{"formula": "calcite-type gallium borate", "xc": "PET-OMAD-S (machine-learned potential)", "compression modulus [GPa]": 197}
{"formula": "B8Hf3Ta", "sg": "P6/mmm", "xc": "PET-OMAD-S (machine-learned potential)", "compression modulus [GPa]": 231}
{"formula": "BeHgS2", "sg": "P-4m2", "xc": "PET-MAD-S 1.6 (machine-learned potential)", "compression modulus [GPa]": 75}
{"formula": "AgCu2Ru", "sg": "I-4m2", "xc": "PBEsol", "compression modulus [GPa]": 180}
{"formula": "SrCaTe2", "sg": "P4/mmm", "xc": "PBEsol", "compression modulus [GPa]": 38}
{"formula": "HfMoCO", "sg": "P3m1", "xc": "PET-OMAD-S (machine-learned potential)", "compression modulus [GPa]": 242}
{"formula": "PbSr", "sg": "P4/mmm", "xc": "PBEsol", "compression modulus [GPa]": 33}
{"formula": "rock-salt magnesium selenide", "observed": "bulk modulus 62.8 GPa (powder, energy-dispersive X-ray diffraction under pressure)", "xc": "LDA", "compression modulus [GPa]": 69}
{"formula": "NiAs-type PbPt", "xc": "PET-OMAD-S (machine-learned potential)", "compression modulus [GPa]": 98}
{"formula": "Pb3CdS4", "sg": "R-3m", "xc": "PBEsol", "compression modulus [GPa]": 66}
{"formula": "AlAsBN", "sg": "R3m", "xc": "PBEsol", "compression modulus [GPa]": 153}
{"formula": "Nb2TiC3", "sg": "P-3m1", "xc": "SevenNet-0 (machine-learned potential)", "compression modulus [GPa]": 281}
{"formula": "boron nitride", "sg": "F-43m", "observed": "bulk modulus 401 GPa (cubic, polycrystal, 298 K)", "xc": "PBEsol", "compression modulus [GPa]": 386}
{"formula": "PbSnSe2", "sg": "R-3m", "xc": "PBEsol", "compression modulus [GPa]": 55}
{"formula": "NaCl-type lanthanum monosulfide", "observed": "bulk modulus 89 GPa", "xc": "LDA", "compression modulus [GPa]": 96}
{"formula": "Al2TaTi", "sg": "P4/mmm", "xc": "PBEsol", "compression modulus [GPa]": 142}
{"formula": "AlIn2N4Sc", "sg": "R3m", "xc": "PET-OMat-S+D3(BJ) (machine-learned potential)", "compression modulus [GPa]": 194}
{"formula": "HfCo2Si2", "sg": "I4/mmm", "xc": "PBEsol", "compression modulus [GPa]": 207}
{"formula": "CuRu3", "sg": "P-6m2", "xc": "PET-OMAD-S (machine-learned potential)", "compression modulus [GPa]": 257}
{"formula": "ScAg2", "sg": "I4/mmm", "xc": "PBEsol", "compression modulus [GPa]": 105}
{"formula": "C2Hf2NTi", "sg": "P3m1", "xc": "r²SCAN", "compression modulus [GPa]": 255}
{"formula": "zinc-blende indium phosphide", "sg": "F-43m", "case": "at 3 GPa", "observed": "InP (zincblende, F-43m) at ambient pressure: bulk modulus 72 GPa", "xc": "PBEsol", "compression modulus [GPa]": 81}
{"formula": "ordered Cd0.75Hg0.25S", "sg": "P-4m2", "xc": "PBEsol", "compression modulus [GPa]": 61}
{"formula": "tin antimonide", "sg": "Fm-3m", "case": "on the lattice of SnAs", "xc": "PBEsol", "compression modulus [GPa]": 137}
{"formula": "Na", "sg": "P63/mmc", "observed": "Na (Im-3m): bulk modulus 6.4 GPa (298 K, isothermal)", "xc": "PET-OMAD-S (machine-learned potential)", "compression modulus [GPa]": 8}
{"formula": "AlTaTiW", "sg": "F-43m", "xc": "r²SCAN", "compression modulus [GPa]": 188}
{"formula": "ordered Na0.25Li0.75H", "sg": "Pm-3m", "xc": "PET-OMAD-S (machine-learned potential)", "compression modulus [GPa]": 39}
{"formula": "ordered Mg0.5Cd0.5S", "sg": "R3m", "xc": "PET-OMAD-S (machine-learned potential)", "compression modulus [GPa]": 58}
{"formula": "Al4CuTi", "sg": "I4/mmm", "xc": "PET-OMAD-S (machine-learned potential)", "compression modulus [GPa]": 81}
{"formula": "RuSi2W", "sg": "Fm-3m", "xc": "PBE", "compression modulus [GPa]": 233}
{"formula": "zinc-blende gallium nitride", "sg": "F-43m", "observed": "GaN (P63mc): bulk modulus 204 GPa (300 K)", "xc": "PBEsol", "compression modulus [GPa]": 188}
{"formula": "hexagonal-diamond germanium", "case": "at 1.5 GPa", "observed": "Ge (diamond, Fd-3m) at ambient pressure: bulk modulus 75 GPa (single crystal, adiabatic)", "xc": "PET-OMAD-S (machine-learned potential)", "compression modulus [GPa]": 75}